Calculated properties

molybdenum monophosphide (space group Pnma, No. 62)
functional: r2SCAN
average volume per atom: 14.5 Å³ per atom
experiment: MoP (P-6m2): volume 14.35 Å³/atom (diffraction)

zinc silicon nitride (space group R3m, No. 160), P = 3 GPa
functional: PBEsol
average volume per atom: 10.3 Å³ per atom

Zn3Pd2 (space group R-3m, No. 166)
functional: r2SCAN
average volume per atom: 14.0 Å³ per atom

MgCdZn3S5 (space group R3m)
functional: BLYP
average volume per atom: 23.4 Å³ per atom

Ni2In-type strontium difluoride
functional: r2SCAN
average volume per atom: 14.0 Å³ per atom
experiment: SrF2 (Fm-3m): volume 15.54 Å³/atom (diffraction)

Zn2CdMgS4 (space group I-42m, No. 121), uniaxial strain ∥ [110]: -0.75%
functional: PBEsol
average volume per atom: 21.2 Å³ per atom

PtV (space group P4/mmm, No. 123), uniaxial strain ∥ [001]: -1%
functional: PBEsol+D3(BJ)-ATM
average volume per atom: 13.4 Å³ per atom
experiment: unstrained PtV (P4/mmm): volume 14.08 Å³/atom (diffraction)

PbTa2O6 (space group C2/m)
functional: LDA+U
average volume per atom: 14.3 Å³ per atom

Al3PAs2 (space group P3m1, No. 156), +0.8% biaxial strain parallel to (0001)
functional: PBEsol
average volume per atom: 22.3 Å³ per atom

GaNiO3 (space group P63/mmc, No. 194), +0.5% biaxial strain parallel to (11-20)
functional: PBEsol
average volume per atom: 9.9 Å³ per atom

AlNiPdHf (space group P63mc, No. 186)
functional: SOGGA
average volume per atom: 15.2 Å³ per atom

Sn5SSeTe3 (space group Cm, No. 8)
functional: HSE06
average volume per atom: 30.3 Å³ per atom

palladium diselenide (space group Pnnm, No. 58)
functional: PET-MAD-S 1.6 (machine-learned potential)
average volume per atom: 21.0 Å³ per atom
experiment: PdSe2 (Pbca): volume 21.20 Å³/atom (diffraction)

Cd3CaF8 (space group Pm-3m, No. 221)
functional: WC
average volume per atom: 13.2 Å³ per atom

Cd3HgTl4Cl4 (space group I-42m), +1.2% biaxial strain in the (001) plane
functional: PET-OMat-S (machine-learned potential)
average volume per atom: 32.3 Å³ per atom

Cd4K2Cs2AsP3 (space group Cm, No. 8)
functional: CHGNet 0.3.0 (machine-learned potential)
average volume per atom: 32.1 Å³ per atom

Ir6Ge2Si (space group P-6, No. 174)
functional: MACE-MPA-0 (machine-learned potential)
average volume per atom: 14.7 Å³ per atom

Hf4AuN2S (space group P-6m2)
functional: optB88-vdW
average volume per atom: 15.2 Å³ per atom

Cd3Se2Te (space group P3m1, No. 156)
functional: PBEsol
average volume per atom: 29.9 Å³ per atom

Ir4P4TeS3 (space group R3, No. 146)
functional: PET-OMat-S (machine-learned potential)
average volume per atom: 16.3 Å³ per atom

NbRbSe3 (space group Cmc21, No. 36), +2% biaxial strain parallel to (001)
functional: r2SCAN
average volume per atom: 30.8 Å³ per atom

Mg6Pd2Cu (space group P-3m1)
functional: PBEsol
average volume per atom: 17.2 Å³ per atom

CuPdHfGe2 (space group I-4m2, No. 119)
functional: PBEsol
average volume per atom: 15.7 Å³ per atom

PtAu2 (space group C2/m)
functional: r2SCAN
average volume per atom: 16.7 Å³ per atom

NaCs2SbSe4 (space group I-42m, No. 121)
functional: PBEsol
average volume per atom: 34.1 Å³ per atom

2H-CuYO2 (space group P63/mmc, No. 194), -1% biaxial strain parallel to (0001)
functional: PBEsol
average volume per atom: 14.8 Å³ per atom

ZnHgBeTe3 (space group Imm2, No. 44)
functional: HSE06
average volume per atom: 28.6 Å³ per atom

Ru4C2SSe (space group P-6m2, No. 187)
functional: r2SCAN
average volume per atom: 12.9 Å³ per atom

CsTlCuAgBr3Cl (space group P1)
functional: PET-MAD-S 1.6 (machine-learned potential)
average volume per atom: 34.6 Å³ per atom

InMg5 (space group R32, No. 155)
functional: PBEsol
average volume per atom: 22.4 Å³ per atom

SrCaI4 (space group P2/m), +2% biaxial strain in the (100) plane
functional: HSE06+D3
average volume per atom: 45.7 Å³ per atom

Zn3MgCsP3 (space group Pmm2, No. 25)
functional: PBEsol
average volume per atom: 21.5 Å³ per atom